First-principles data

wurtzite aluminum arsenide (space group P6_3mc, #186) by rSCAN → formation energy -0.6 eV/atom; vs measured: AlAs (F-43m): formation enthalpy = -120 kJ/mol (298 K, thermochemical tables)
Pb4SnSe5 (space group I4/mmm) by MACE-MPA-0 (machine-learned potential) → formation energy -0.5 eV/atom
Rh2Cu3Al5 (space group Cm, #8) by MACE-MPA-0 (machine-learned potential) → formation energy -0.5 eV/atom
Ti2TaAlC2 (space group P6_3mc, #186) by PBEsol → formation energy -0.8 eV/atom
Cu2PdSn (space group P2_1/m, #11) by r2SCAN → formation energy -0.2 eV/atom
Sc2PdCdZn2 (space group Amm2, #38) by PBE+rVV10L (remark: doubtful: it includes the strain energy of another functional's geometry) → formation energy -0.4 eV/atom
Al3VO6 (space group R-3) by PBEsol → formation energy -2.9 eV/atom
MnP-type zirconium monotelluride (space group Pnma, #62) by PBE (remark: doubtful: it includes the strain energy of another functional's geometry) → formation energy -0.9 eV/atom
FeTeS (space group Pmn21) by PBEsol → formation energy -0.4 eV/atom
MoSi2-type Au2Al (space group I4/mmm) by MACE-MPA-0 (machine-learned potential) → formation energy -0.3 eV/atom; vs measured: Au2Al (phase not stated): formation enthalpy = -25 kcal/mol (298 K)
HfZrC2 (space group R-3m, #166) by SevenNet-l3i5 (machine-learned potential) → formation energy -0.9 eV/atom
CoNiTe4 (space group P-3m1, #164) by MACE-MPA-0 (machine-learned potential) → formation energy -0.2 eV/atom
ZnHfO3 (space group R3c, #161) by SevenNet-l3i5 (machine-learned potential) → formation energy -2.6 eV/atom
sellaite (magnesium fluoride) by PBE → formation energy -3.5 eV/atom; vs measured: formation enthalpy = -1124.2 kJ/mol (sellaite, 298.15 K)
Sb4Se3Te3 (space group C2/m, #12) by LDA (remark: doubtful: it includes the strain energy of another functional's geometry) → formation energy -0.2 eV/atom
Al4SbPAs2 (space group Pm, #6) by PET-OMat-S (machine-learned potential) → formation energy -0.4 eV/atom
niobium arsenide (space group I4_1md, #109) by PBE → formation energy -0.7 eV/atom
TiReSi (space group P-62m, #189) by r2SCAN (remark: doubtful: it includes the strain energy of another functional's geometry) → formation energy -0.8 eV/atom
Mo3Se4S2, two-dimensional structure by PET-OMat-S (machine-learned potential) → formation energy -0.8 eV/atom
La2ScTl9 (space group P-3m1, #164) by PBEsol → formation energy -0.3 eV/atom
ZrSn3S8 (space group R-3m) by PBEsol → formation energy -0.7 eV/atom
zinc silicon phosphide (space group P3m1, #156) by PBE (remark: doubtful: it includes the strain energy of another functional's geometry) → formation energy -0.2 eV/atom; vs measured: ZnSiP2 (I-42d): formation enthalpy = -123.9 kJ/mol
Sc2AlGaSiO8 (space group Cm, #8) by PBEsol → formation energy -2.9 eV/atom
Ge5STe4 (space group Cm) by LDA (remark: doubtful: it includes the strain energy of another functional's geometry) → formation energy -0.1 eV/atom
wurtzite aluminum phosphide (space group P6_3mc, #186) by LDA (remark: doubtful: it includes the strain energy of another functional's geometry) → formation energy -0.6 eV/atom; vs measured: AlP (zinc blende, F-43m): formation enthalpy = -167 kJ/mol (298 K)
WHfS2Se2 (space group Pm) by r2SCAN+rVV10 (remark: doubtful: it includes the strain energy of another functional's geometry) → formation energy -1.0 eV/atom
titanium dioxide (space group Pnma, #62) by MACE-MPA-0+D3(BJ) (machine-learned potential) (remark: doubtful) → formation energy -3.1 eV/atom; vs measured: TiO2 (rutile, P42/mnm): formation enthalpy = -944 kJ/mol (298 K)
AlYO3 (space group P3m1) by LDA → formation energy -3.4 eV/atom; vs measured: AlYO3 (perovskite, Pnma): formation enthalpy = -1813.4 kJ/mol (298 K)
TiPdSi2 (space group Pmn2_1, #31) by MACE-MPA-0 (machine-learned potential) → formation energy -0.5 eV/atom
orthorhombic tin selenide (space group Pnma, #62), two-dimensional structure, 1 layer by rVV10 → formation energy -0.3 eV/atom
MoTe4Br (space group P-1), sheet, 1 layer by r2SCAN (remark: doubtful: it includes the strain energy of another functional's geometry) → formation energy -0.3 eV/atom
barium monosilicide (space group Cmcm, #63) by optB88-vdW (remark: doubtful: it includes the strain energy of another functional's geometry) → formation energy -0.6 eV/atom; vs measured: formation enthalpy = -100 kJ/mol (give or take 0.03, by Knudsen effusion)